DFT results

At the r2SCAN+rVV10 level, orthorhombic Er2BaTe4 (Pnma) shows a density of 6.75 g/cm³ and an energy above competing phases of -42 meV/atom.

At the r2SCAN level, the (100) facet of tetragonal Fe8Mn (I4/mmm) shows a surface energy of 2.3 J/m2.

At the r2SCAN+rVV10 level, La3HgBr3 (Pm-3m) shows a volume of 34 Å³/atom.

At the r2SCAN's bands with HSE06's correction to the gap (with spin-orbit coupling) level, orthorhombic SrLiSb (Pnma) (temperature: 300, doping: 20) shows a calculated band gap with spin-orbit coupling, negative for an overlap of 1.05 eV.

According to r2SCAN, the (20-1) surface of Zn3Al2Te6 (C2) has a surface energy of 0.3 J/m2.

According to HSE06, cubic CaSr3O4 (Pm-3m) has a calculated least direct gap of 4.86 eV.

According to r2SCAN+rVV10, rhombohedral magnesium zirconate (R32) has a volume of 12 Å³/atom.

At the r2SCAN level, trigonal TaTiN (P3m1) shows an elongation of the equilibrium shape of 1.12, a flatness of the equilibrium shape of 1, a share of the equilibrium shape on its main form of face of 77 %, a mean surface energy of the equilibrium shape of 2.40 J/m², a formation energy of a 5 nm particle of -1.004 eV per atom and a sphericity of the equilibrium shape of 0.88.

According to r2SCAN, the (100) surface of L12 TaRh3 (Pm-3m) (slab: large) has an adsorption energy of H2O by r2SCAN of -0.91 eV, an adsorption energy of NH3 by r2SCAN of -1.26 eV and an adsorption energy of H2O less that of NH3 by r2SCAN of 0.349 eV.

At the r2SCAN+rVV10 level, triclinic SrAs2S4 (P1) (remark: with most of the surface rearranged) shows a share of the equilibrium shape on its main form of face of 19 % and a sphericity of the equilibrium shape of 0.92.

At the HSE06+D3 level, orthorhombic GaBiS3 (Ama2) shows a volume of 24 Å³/atom.

At the r2SCAN+rVV10 level, orthorhombic NiRe3 (Pmmn) (elements: metals) shows an energy of the cheapest swap of two unlike atoms of 1.19 eV.

At the r2SCAN level, hexagonal thallium(III) selenide (P6_1) shows a formation energy of -0.2 eV/atom.

At the r2SCAN level, Hf2N (P42/mnm) shows an elongation of the equilibrium shape of 1.04, a flatness of the equilibrium shape of 1, a share of the equilibrium shape on its main form of face of 48 %, a mean surface energy of the equilibrium shape of 2.219 J/m², a formation energy of a 5 nm particle of -1.078 eV per atom and a sphericity of the equilibrium shape of 0.94.

At the HSE06 level, tetragonal Zn3CdSe4 (I-42m) shows a calculated least direct gap of 2.10 eV. As measured, Zn3CdSe4 (alloy, F-43m) has a band gap of 2.46 eV (film, 15 K, photoluminescence).

At the r2SCAN level, orthorhombic Cr2Ti4Ge5 (Ibam) shows a largest atomic moment of 2.41 μB, a magnetisation of 0.00 T, a size of the spin polarisation at Fermi level of 0.00 % and a lead of parallel spins over the best other order of -148 meV per magnetic atom.

At the r2SCAN+rVV10 level, the (210) facet of tetragonal In2SbSe (P4/mmm) shows a work function of 4.4 eV.

According to an optimally tuned hybrid with spin-orbit coupling, tetragonal InCuSiS4 (I-4) has a calculated band gap of 3.1 eV.

At the a hydrogen-like model (on r2SCAN+rVV10's band mass) level, Na on Hg's site in Tl2Hg5Te8 (I-4m2) (remark: a hydrogen-like estimate) shows a defect's deepest level, from the nearer band edge of 0.00 eV and a defect's donor level, below the conduction-band bottom of 0.00 eV.

At the HSE06 level, orthorhombic SnTi3O8 (Immm) shows a magnetic moment of 0.0 μB/atom.

At the derived from a search for surface states (r2SCAN) level, beta-strontium cyanamide shows a share of the crystal's semilocal gap that the face keeps of 94 %.

At the r2SCANh level, weberite-type NbGd3O7 (Cmcm) shows a band gap by r2SCANh of 4.08 eV and an excess of the least direct gap over the band gap by r2SCANh of 0.22 eV.

At the r2SCAN level, Hg3SeS2 (C2) shows an electronic permittivity by r2SCAN of 7.28.

At the r2SCAN level, the (010) facet of orthorhombic Fe2Lu7Te2 (Imm2) (treated as non-magnetic) shows a surface energy of 0.8 J/m2.

At the HSE06 level, orthorhombic Cd3MgTe4 (Amm2) shows a calculated band gap of 1.9 eV.

According to r2SCANh, a neutral V_Se center in monoclinic MgNa4Si2Se6 (C2) has a change of the net moment by a vacancy of 0.00 μB.

At the r2SCAN level, rhombohedral sodium cyanate (R3m) shows a volume of 14 Å³/atom. When it is measured, the volume is 13.93 Å³/atom (diffraction).

At the r2SCAN level, the (213) facet of tetragonal InCuNi2 (I4/mmm) (treated as non-magnetic) shows a surface energy of 1.6 J/m2.

At the r2SCAN (on a learned potential's structures, which DFT didn't relax again where its forces were small, with any size correction from that potential's own relaxations) level, rhombohedral Pt3Co2 (R-3m) (ion: Co, by: vacancy, directions: 1) (remark: here with no correction for the supercell's size) shows a migration barrier for Co by vacancies along the easiest path of 0.64 eV.

At the r2SCAN level, chalcopyrite cadmium silicon arsenide shows an electronic permittivity by r2SCAN of 11.28. As measured, it has an electronic permittivity of 11.6 (in the basal plane).

At the the study of doping limits (r2SCAN+rVV10, against HSE06's band edges) level, 2H-tungsten diselenide shows a p-type doping limit above the valence-band top of -2.03 eV and a n-type doping limit below the conduction-band bottom of -1.04 eV.

According to r2SCAN, BaTi3Nb4O17 (Cmcm) has a density of 4.86 g/cm³, an energy above competing phases of 15 meV/atom and a cohesive energy of 6.72 eV/atom.